Calculated properties

Mg2Si (space group Fm-3m) | PBEsol+D3(BJ) | cell volume per atom: 20.7 A^3/atom; vs lab value: volume = 21.34 Å³/atom (diffraction)
hexagonal diamond Si (space group P63/mmc), +0.5% uniaxial strain along [11-20] | HSE06 | calculated direct band gap: 1.657 eV; vs lab value: unstrained Si (phase not stated): smallest direct gap = 3.4 eV (4.2 K, at Γ point)
KHgAs (space group P6_3/mmc, no. 194) | PBEsol | enthalpy of formation: -0.36 eV atom⁻¹
B2 CaHg | LDA (remark: without LO-TO splitting) | ω_max(Γ): 141 cm^-1
RuWMo2 (space group Fm-3m) | PBE | cell volume per atom: 15.6 A^3/atom
C15 YIr2 (space group Fd-3m, no. 227) | r²SCAN | λ: 0.341 | electron mean free path at room temperature: 3.831 nm
Ta3Ni (space group Pm-3m) | EAM (force field) (remark: without LO-TO splitting) | ω_max(Γ): 204 cm^-1
AlB2-type MgB2 (space group P6/mmm, no. 191), external pressure of 5 GPa | PBEsol | lowest zone-centre optic mode frequency (negative when imaginary): 358.6 cm^-1 | ρ_ph(300 K) in the ab plane: 5.287 micro-ohm cm | phonon-limited resistivity along the c axis at room temperature: 4.942 micro-ohm cm | λ: 0.561 | electron mean free path at room temperature: 21.58 nm; vs lab value: MgB2 (AlB2 type, P6/mmm) at ambient pressure: resistivity = 10 μΩ cm (300 K, clean sample); MgB2 (P6/mmm) at ambient pressure: electron–phonon coupling constant = 0.89 (polycrystal, 87.7% dense, by McMillan's formula, McMillan formula with Tc = 39 K)
GaAlSb2 (space group P-4m2) | HSE06@PBE | calculated bandgap: 0.99 eV
zinc-blende ZnS, (001)-plane biaxial strain: +2.4% | LDA | cell volume per atom: 19.0 A^3/atom; vs lab value: unstrained ZnS (F-43m): volume = 19.09 Å³/atom (diffraction)
gamma-MoC (space group P-6m2), -1.5% uniaxial strain along [11-20] | LDA | mean density of states in a window of roughly ±0.2 eV centred on E_F: 0.207 states/eV per atom | average band velocity magnitude at E_F: 5.720 10⁵ m/s
SrZn2P2 (space group P-3m1) | HSEsol | calculated direct band gap: 1.772 eV; vs lab value: smallest direct gap = 1.89 eV (powder, diffuse reflectance)
6H-SiC (space group P6_3mc, no. 186), starting from P63mc structure 2 | GFN1-xTB (tight binding) | cell volume per atom: 11.3 A^3/atom; vs lab value: volume = 10.36 Å³/atom (6-layer polytype, diffraction)
NaInO2 (space group R-3m), +0.5% uniaxial strain along [0001] | LDA | cell volume per atom: 12.0 A^3/atom
rock-salt InSe (space group Fm-3m) | PET-OMAD-S (machine-learned potential) (remark: without LO-TO splitting) | ω_max(Γ): 100 cm^-1; vs lab value: InSe (gamma (layered), R3m): highest zone-centre phonon = 227 cm⁻¹ (Raman)
rock-salt PbSe, +4.5% [001] uniaxial strain, lateral dimensions fixed | PBEsol (remark: doubtful: the gap is so narrow that the bands may be inverted) | effective mass of electrons: 0.11 m₀; vs lab value: unstrained PbSe (Fm-3m): electron mass = 0.3 m_e (density-of-states)
L12 YPd3 (space group Pm-3m) | WC | mean density of states in a window of roughly ±0.2 eV centred on E_F: 0.569 states/eV per atom | average band velocity magnitude at E_F: 4.121 10⁵ m/s
Ti2AlC MAX phase (space group P63/mmc) | PBEsol | unit-cell parameter a: 3.038 Å | cell parameter along the c axis: 13.63 Å | mass density: 4.107 g/cm3 | mean nearest-neighbour distance: 2.285 Å; vs lab value: a = 3.04 Å (Cr2AlC type), density = 4 g/cm³ (polycrystal, 298 K)
CsCl-type RbBr | GW (G0W0@PBE) | calculated bandgap: 6.45 eV; vs lab value: RbBr (rocksalt, Fm-3m): band gap = 7.4 eV
CaF2 (space group Fm-3m, no. 225) | PBEsol | orientationally averaged effective hole mass (harmonic average): 1.906 m₀
B1 ScN | PBEsol+SOC (remark: doubtful: it includes the strain energy of another functional's geometry) | enthalpy of formation: -2.09 eV atom⁻¹; vs lab value: formation enthalpy = -285 kJ/mol, or -1.48 eV/atom (298 K)
rock-salt SnTe (space group Fm-3m, no. 225) | PBEsol | compression modulus: 49 GPa; vs lab value: bulk modulus = 45.7 GPa (cubic, single crystal, 80 K, from single-crystal elastic constants)
stishovite (SiO2) (space group P42/mnm), -1.2% uniaxial strain along [110] | HSE06@PBE | calculated bandgap: 7.63 eV; vs lab value: unstrained SiO2 (P42/mnm): optical gap = 8.75 eV (single crystal, 290 K, optical absorption threshold)
rock-salt ZnO (space group Fm-3m) | PET-OMAD-S (machine-learned potential) (remark: without LO-TO splitting) | ω_max(Γ): 249 cm^-1; vs lab value: ZnO (P63mc): highest zone-centre phonon = 551.7 cm⁻¹ (single crystal, 10 K, inelastic neutron scattering)
B2 AlIr (space group Pm-3m) | LAK | enthalpy of formation: -1.09 eV atom⁻¹; vs lab value: formation enthalpy = -185 kJ/mol (give or take 0.018, by direct synthesis calorimetry)
diamond (C), external pressure of 12 GPa | PET-OMAD-S (machine-learned potential) | compression modulus: 472 GPa; vs lab value: C (diamond, Fd-3m) at ambient pressure: bulk modulus = 442 GPa
ScGaAlN3 (space group P3m1) | PW91 | orientationally averaged effective hole mass (harmonic average): 0.694 m₀
B2AsSb (space group P-4m2, no. 115), +3.6% equibiaxial strain in (001), other strain components zero | HSE06@PBE | calculated bandgap: 1.08 eV
Rh (space group Fm-3m), at 15 GPa | LDA | mean density of states in a window of roughly ±0.2 eV centred on E_F: 1.177 states/eV per atom | average band velocity magnitude at E_F: 6.587 10⁵ m/s
B2SbP (space group P-4m2) | MS2 | orientationally averaged effective hole mass (harmonic average): 0.265 m₀ | energy of mixing ΔE_mix (reference states: BP and BSb, both in space group F-43m): 143.2 meV per atom
Ni2GeSi (space group Pmm2, no. 25) | PBE | calculated bandgap: 0.00 eV
TiNi2B (space group Fm-3m, no. 225) | SevenNet-0 (machine-learned potential) (remark: without LO-TO splitting) | ω_max(Γ): 265 cm^-1